* hexagonal FeGe (space group No. 191): GGA-PBEsol volume 14 Å3/atom; vs observed: FeGe (P213): volume 12.89 Å³/atom (diffraction)